Benchmark for C6H18AsO6P3S6 (P-1)

Volume. Calculations give 12.39 Å³/atom with r2SCAN+rVV10. In the lab it is 13.52 Å³/atom (296 K, diffraction).